DFT results

- fcc Cu, biaxially strained by +0.75% in the (001) plane: DFT (r2SCAN) resistivity times mean free path, ρλ (in the basal plane) 6.574 10⁻¹⁶ Ω m², resistivity times mean free path, ρλ (along c) 6.625 10⁻¹⁶ Ω m², energy relative to the unstrained cell 0.359 meV/atom, mean in-plane stress, positive in tension 0.802 GPa
- SrMg₂Bi₂ intermetallic (P3̄m1, trigonal): DFT (PBEsol) lattice constant a 4.792 Å, lattice constant c 7.886 Å, density 5.867 g/cm³, mean distance to the nearest neighbour 3.026 Å
- zinc blende CdTe, at a pressure of 2 GPa: DFT (PBE) volume 35.0 Å³/atom [lab value: CdTe (F-43m) at ambient pressure: volume = 34.01 Å³/atom (diffraction)]
- L12 SnPt₃ (Pm3̄m, cubic): optB88-vdW density of states within about 0.2 eV of the Fermi level 0.327 states/eV per atom, mean Fermi velocity 2.899 10⁵ m/s
- vanadium cadmium nitride V₃CdN (Pm3̄m, cubic): DFT (PBEsol) formation energy -0.47 eV/atom
- ZrMo₂CN₂ (P3m1, trigonal): DFT (r2SCAN) formation energy -0.59 eV/atom
- diamond (C): DFT (PBEsol) (remark: without LO-TO splitting) highest zone-center phonon 1306 cm-1 [lab value: highest zone-centre phonon = 1332 cm⁻¹ (diamond, single crystal, Raman)]
- antiperovskite MgCNi₃: DFT-LDA volume 10.5 Å³/atom